Computed values

We ran MACE-MPA-0 (machine-learned potential) on TiZr$_{2}$HfO$_{8}$ (Pm) and found that its V/N is 20.5 Å³/atom. We ran PET-OMat-S (machine-learned potential) on cuprite-type Ag$_{2}$O and found that its V/N is 18.6 Å³/atom. Experiment gives it a volume of 17.98 Å³/atom (diffraction). We ran PET-OMat-S (machine-learned potential) on Co$_{4}$Fe$_{4}$VMn$_{3}$Si$_{4}$ (P$\bar{4}$3m) and found that its V/N is 11.1 Å³/atom. When PdNi5Al6 (C2/m) is calculated with MACE-MPA-0 (machine-learned potential), the V/N is 12.4 Å³/atom. We ran DFT (PBEsol) on NaNbO3 (R3c) and found that its V/N is 11.9 Å³/atom. In experiments on it, the volume is 11.93 Å³/atom (84 K, diffraction). We ran MACE-MPA-0 (machine-learned potential) on Ni$_{3}$Fe$_{2}$ (C2/m) and found that its V/N is 11.3 Å³/atom. When Ta$_{2}$O$_{5}$ (Cmmm) is calculated with DFT (PBE), the V/N is 14.1 Å³/atom. Measurements on Ta2O5 (Pmmm) find a volume of 12.73 Å³/atom (diffraction). We ran PBE+U on CoIn$_{2}$Li$_{3}$O$_{6}$ (C2/m) and found that its V/N is 10.4 Å³/atom. We ran DFT (PBE) on wurtzite BP and found that its V/N is 11.8 Å³/atom. In the lab, BP (F-43m) shows a volume of 11.68 Å³/atom (diffraction). We ran DFT (PBEsol) on Ni$_{6}$CoMn (P4/mmm) and found that its V/N is 10.6 Å³/atom. We ran SevenNet-l3i5+D3(BJ) (machine-learned potential) on Hf2ZrS6 (C2/m) and found that its V/N is 21.8 Å³/atom. When CuPt-ordered InGaP2 (R3m) is calculated with DFT (PBE), the V/N is 23.6 Å³/atom.